First-principles data

Task: estimate the PBEsol result for La$_2$YLuO$_6$ (Pm, no. 6).
Answer: calculated smallest direct gap 4.175 eV

Q: What does r2SCAN give for GeTi$_3$O$_8$ (R3m, no. 160) (+1.2% biaxial strain parallel to (0001))?
A: The calculated smallest direct gap is 3.967 eV.

Task: estimate the GFN1-xTB (tight binding) result for Bi6TeSe5 (P3m1).
Answer: bulk modulus 59 GPa

Task: estimate the PBEsol result for TaMoN$_2$ (P4/mmm, no. 123).
Answer: density 12.41 g/cm³, mean distance to the nearest neighbour 2.159 Å, lattice constant a 3.074 Å, lattice constant c 4.319 Å and mean distance from the Mo site to its 6 nearest neighbours 2.169 Å

Task: estimate the HSE06@PBE result for MgZnCl$_4$ (P-4m2, no. 115) (uniaxial strain ε = +1% along [110]).
Answer: calculated smallest direct gap 5.618 eV

Task: estimate the PBE result for WMoO6 (Amm2) (+3.38% shear strain between [010] and [001]).
Answer: mean distance to the nearest neighbour 1.784 Å, shortest distance from O to its first shell of neighbours 1.718 Å and longest distance from O to its first shell of neighbours 1.901 Å

Task: estimate the PBE result for MnVAs$_2$ (P-3m1, no. 164).
Answer: density 6.683 g/cm³, mean distance to the nearest neighbour 2.501 Å, lattice constant a 3.560 Å, lattice constant c 5.789 Å and mean distance from the As site to its 6 nearest neighbours 2.514 Å

Task: estimate the CHGNet 0.3.0 (machine-learned potential) result for LaTaO$_4$ (P-4m2, no. 115) (at p = 4.5 GPa).
Answer: volume 12.3 Å³ per atom
In experiments on LaTaO4 (Cmc21) at ambient pressure, the volume is 13.61 Å³/atom (diffraction).

Q: What does PBE give for MgZnO2 (R3m) (-1.6% biaxial strain in the (0001) plane)?
A: The energy relative to the unstrained cell is 5.144 meV/atom and the mean in-plane stress, positive in tension is -4.077 GPa.

Q: What does PBEsol give for Ga$_2$Al$_2$Sb$_3$As (R3m, no. 160) (remark: doubtful: it includes the strain energy of another functional's geometry)?
A: The energy of formation is -0.15 eV per atom.

Q: What does r2SCAN give for CdZnSSe (P3m1, no. 156) (uniaxial strain ε = -2.4% along [0001])?
A: The energy relative to the unstrained cell is 4.178 meV/atom and the uniaxial stress, positive in tension is -2.227 GPa.

Q: What does MACE-MPA-0 (machine-learned potential) give for Ge3Si (P63mc) (-0.8% biaxial strain in the (0001) plane)?
A: The volume is 22.3 Å³ per atom.